First-principles data

formula, symmetry, system, measured, method, remark, magnetic moment per atom [μB per atom]
LuV4Co3O12, C2/m, -, -, r²SCAN, -, 0.1
MnCo7, "Cmm2, orthorhombic", under uniaxial strain of +3% in the [100] direction, -, r²SCAN, -, 2.0
Fe3NiB4, Imm2, "-3% uniaxial strain along [001], other dimensions held", -, PBEsol, -, 0.4
MnFeCo2, "P4/mmm, tetragonal", -, -, PBE, -, 2.2
Ag2CoPb, Fm-3m, -, -, r2SCAN+rVV10, not the ground state, 0.5
CaFeReO6, "Pc, monoclinic", -, -, r²SCAN, -, 0.0
L21 VMn2Al, -, -, "saturation moment per atom = 0.485 μB (full Heusler, 5 K, magnetisation)", WC, doubtful, 0.5
Na4Cr3Mn3O12, "F222, orthorhombic", -, -, r²SCAN, -, 0.9
Heusler FeCo2In, -, +3% equibiaxial strain in (001), -, PBE, -, 1.3
TaCo3, "Pm-3m, cubic", at the lattice parameters of FeCo3, -, PBEsol, -, 0.0
CdNi2S2O10, "Fddd, orthorhombic", -, -, r²SCAN, -, 0.0
MnFePd6, "P4/mmm, tetragonal", -, -, revPBE, -, 1.1
SrNiMn3O8, "R-3m, rhombohedral", -, -, PBE+U, -, 0.8
HgMnSbO4, "P4_322, tetragonal", -, -, PBE+U, -, 0.7
CdNiO2, P3m1, on the lattice of CdZnO2, -, LDA, -, 0.5
RbCuScN2, "P-4m2, tetragonal", under uniaxial strain of +2% in the [100] direction, -, PBE, -, 0.1